| crystal | symmetry | system | functional | remark | result | experiment |
|---|---|---|---|---|---|---|
| Ru$_{8}$SrO$_{20}$ | P$\bar{4}$2$_{1}$m | - | r2SCAN meta-GGA | - | shear modulus 46 GPa; E 122 GPa | - |
| SrZn2F6 | P-31m | (20-21) surface | r2SCAN meta-GGA | - | E$_{surf}$ 0.61 J m-2 | - |
| MgCdTe2 | I-42d | - | r2SCAN+rVV10 | - | hole effective mass in the heaviest direction 0.78 m0; splitting between the top two valence bands at the VBM 0.01 eV; minimum splitting between the top two valence bands near the VBM 0.00 eV; abs(E$_{v}$↑ − E$_{v}$↓) 0.00 eV | - |
| AuCO$_{3}$ | Cmcm | - | r2SCAN meta-GGA | - | heat of formation -0.74 eV per atom | - |
| GaNbTi$_{3}$Ge$_{7}$(130) surface | C2 | slab: large | the study of adsorption in BEEF-vdW (on RPBE's structures) | - | σ$_{BEEF}$-vdW(ΔE$_{ads}$(H)) 0.05 eV; σ$_{BEEF}$-vdW(ΔE$_{ads}$(N)) 0.23 eV; BEEF-vdW ensemble uncertainty in the adsorption energy difference between H and N 0.23 eV | - |
| AgInGeS4 | I-4, #82 | - | r2SCAN meta-GGA | - | V/N 23.5 Å3/atom | - |
| Al$_{17}$WZr$_{36}$C$_{18}$ | P$\bar{6}$m2 | - | r2SCAN meta-GGA | - | heat of formation -0.70 eV per atom | - |
| Ba6Mn5V2O3(PO4)(P2O7)5 | P1 | - | r2SCAN+U | the magnetic order is undecided | total magnetic moment per atom 0.12 μB/atom | - |
| BiGaF8 | C2/m | - | DD-r2SCANH with spin-orbit coupling | - | DD-r2SCANH minimum direct gap minus fundamental gap 0.07 eV | - |
| Bi$_{2}$NiBa$_{5}$ | Pbam | - | r2SCAN meta-GGA | - | heat of formation -0.71 eV per atom | - |
| CrTa$_{6}$TiP$_{8}$(111) surface | Cmm2 | NSP calculation | GGA-PBEsol | - | E$_{surf}$ 2.38 J m-2 | - |
| SnIn$_{4}$Se$_{4}$ | I$\bar{4}$ | - | r2SCAN+rVV10 | - | calculated band gap 0.97 eV | SnIn4Se4 (Pa-3): band gap = 1.6 eV (powder, diffuse reflectance UV-visible spectroscopy) |
| Zr$_{2}$TlS$_{4}$(001) surface | P2$_{1}$/m | - | r2SCAN meta-GGA | - | work function φ 3.21 eV | - |
| Ti2SiB2 | P-6m2 | - | r2SCAN meta-GGA | - | V/N 11.3 Å3/atom | - |
| Ni$_{7}$Na$_{2}$O$_{14}$ | P$\bar{1}$ | - | r2SCAN+U | - | maximum local magnetic moment 0.92 μ_B | - |
| AlSiCN | Pmn2$_{1}$ | - | HSE06 hybrid DFT | - | calculated smallest direct band-gap energy E$_{g}$,dir 2.36 eV | - |